We ran GGA-PBEsol on CsCl-type LiPd (space group Pm-3m) and found that its ρ_calc is 7.296 g/cm^3, its average nearest-neighbor distance is 2.559 Å, its unit cell dimension a is 2.955 Å and its average distance from the Pd site to its 8 nearest neighbors is 2.559 Å. When it is measured, a = 2.986 Å (diffraction). When ordered InSb₀.₅As₀.₅ (space group P4̄m2) is calculated with PET-MAD-S 1.6 (machine-learned potential), the bulk elastic modulus is 49 GPa. We ran SevenNet-0 (machine-learned potential) on PtHgO₂ (space group P2₁/c) (-1% uniaxial strain parallel to [010]) (remark: doubtful: it relaxed to a cell whose proportions differ from the given one's by over 8%) and found that its total energy per atom referenced to zero strain is 0.140 meV/atom and its σ (uniaxial, tension positive) is -0.283 GPa. When Pb3GeSn2 (space group Imm2) (+4.5% shear strain between [100] and [010]) is calculated with PET-OMAD-S (machine-learned potential), the total energy per atom referenced to zero strain is 1.968 meV/atom and the shear component of the stress tensor is 0.385 GPa. We ran GW (G0W0 from LDA) on WMoS₃Te (space group P3m1) (-4.5% biaxial strain parallel to (0001), zero out-of-plane strain) and found that its calculated E_gap is 0.9 eV. When GeSi2N4 (space group Pm) (+2.4% biaxial strain in the (001) plane) is calculated with DFT-LDA, the direction-averaged hole mass m_h (harmonic mean) is 1.043 mₑ. We ran HSE06@PBE on In₂Al₃NP₄ (space group Cm) (ε_biax = -2% in the (010) plane) and found that its calculated E_g (direct) is 1.763 eV. We ran DFT-LDA on V₂CO (space group R3̄m) and found that its unit cell dimension a is 2.903 Å, its length of lattice vector c is 14.45 Å, its ρ_calc is 6.137 g/cm^3 and its average nearest-neighbor distance is 2.018 Å. We ran optB88-vdW on hcp rhenium (at 5 GPa) and found that its density of states N(E) averaged over approximately E_F ± 0.2 eV is 0.868 states/eV per atom and its mean Fermi speed is 5.606 10⁵ m/s. When In5Ga2Sb7 (space group R3m) is calculated with GGA-PBEsol, the average volume per atom is 33 Å3/atom. We ran optB88-vdW on tungsten trisulfide (space group Pm3̄m) (ε_biax = +3% in the (001) plane) and found that its average volume per atom is 27 Å3/atom. We ran GGA-PBE on SnGe₂S₃ (space group P3̄m1) and found that its average volume per atom is 22 Å3/atom. We ran PBE+D3(BJ) on MoSSe (space group P-6m2) (-0.75% biaxial strain in the (0001) plane) and found that its ε_zz (z normal to the (0001) plane) is 0.284 %. When HgZnSnS₄ (space group I4̄) is calculated with PBE+D3, the electron effective mass m* is 0.21 mₑ. We ran revTPSS on TaSnS2Te2 (space group P-6m2) (remark: doubtful: it includes the strain energy of another functional's geometry) and found that its E_form is -0.5 eV per atom. We ran HSEsol on TiSiC₂ (space group P3m1) (P3m1 ordering, 38% unlike pairs) and found that its calculated E_gap is 1.2 eV. We ran DFT-LDA on a sheet of SnTiS2Se2 and found that its density of states N(E) averaged over approximately E_F ± 0.2 eV is 0.218 states/eV per atom. We ran PBE+D3(BJ) on ordered AuCl₀.₅I₀.₅ (space group Amm2) and found that its bulk elastic modulus is 24 GPa. We ran HSE06@PBE on InI (space group Cmcm) and found that its calculated E_gap is 1.7 eV. When Sr₂NiAsO₆ (space group Fm3̄m) is calculated with PBE+U, the E_form is -2.2 eV per atom. We ran GGA-PBEsol on Zn3HgSe4 (space group Pm) (-0.5% biaxial strain in the (010) plane) and found that its maximum distance from Se to its first-shell neighbors is 2.622 Å and its ε_zz (z normal to the (010) plane) is 0.484 %. We ran PET-OMat-S (machine-learned potential) on Ga₂AlAs₃ (space group Cm) and found that its bulk elastic modulus is 62 GPa. We ran SevenNet-l3i5 (machine-learned potential) on gold(III) selenide (space group Fdd2) and found that its Voigt–Reuss–Hill shear modulus is 9.07 GPa, its isotropic Young's modulus in the Voigt–Reuss–Hill (VRH) scheme is 24.39 GPa, its Poisson's ratio from the Hill-averaged bulk and shear moduli is 0.344, its polycrystalline longitudinal elastic wave velocity v_l is 2.124 km s⁻¹, its transverse sound velocity v_t of the polycrystalline aggregate is 1.035 km s⁻¹ and its Debye temperature Θ_D from the average sound velocity is 118.8 K. When ThGeSe (space group I4/mmm) (at the lattice parameters of ThGeTe) is calculated with PET-MAD-S 1.6 (machine-learned potential), the lowest ω_opt(Γ) (< 0 if imaginary) is 11.94 1/cm. When Ba2LaNbS6 (space group C2/m) (-0.8% biaxial strain in the (001) plane) is calculated with GGA-PBE, the unit cell dimension a is 12.33 Å, the unit-cell parameter b is 7.165 Å, the length of lattice vector c is 7.442 Å, the ρ_calc is 4.258 g/cm^3, the average nearest-neighbor distance is 2.643 Å and the min. S–1NN distance is 2.457 Å. We ran PBE+D3(BJ) on WMoS₂Te₂ (space group P6̄m2) (-0.5% uniaxial strain parallel to [0001]) and found that its lowest ω_opt(Γ) (< 0 if imaginary) is 36.61 1/cm. We ran Stillinger-Weber (force field) on HgCdSTe (space group R3m) (+1.5% biaxial strain parallel to (101̄0), zero out-of-plane strain) and found that its total energy per atom referenced to zero strain is 4.656 meV/atom and its mean in-plane stress σ_∥ (positive = tensile) is 1.672 GPa. When H₁₂CuSnN₂O₆ (space group P1̄) (ε_biax = -1.5% in the (100) plane) is calculated with r2SCAN+D3(BJ), the maximum distance from Sn to its first-shell neighbors is 2.087 Å and the ε_zz (z normal to the (100) plane) is 0.795 %. When HgZnSeTe (space group R3m) is calculated with MACE-MPA-0 (machine-learned potential), the average volume per atom is 25 Å3/atom. When Heusler MnNi₂Sn (+2% uniaxial strain parallel to [110]) is calculated with GGA-PBEsol, the density of states N(E) averaged over approximately E_F ± 0.2 eV is 0.658 states/eV per atom, the mean Fermi speed is 4.300 10⁵ m/s, the spin polarisation of the electronic states near the Fermi level is -27.87 %, the highest spin moment of any atom is 3.469 Bohr magnetons, the total energy per atom referenced to zero strain is 1.347 meV/atom and the σ (uniaxial, tension positive) is 1.979 GPa. When δ′-niobium nitride (space group P6₃/mmc) (ε_biax = -2% in the (101̄0) plane) is calculated with SCAN, the average volume per atom is 10 Å3/atom. In experiments on unstrained NbN (P63/mmc), the volume is 10.55 Å³/atom (diffraction). When Fe2Si (space group P63/mmc) (at 3 GPa) is calculated with GGA-PBEsol, the total magnetic moment per atom is 1.0 Bohr magnetons per atom.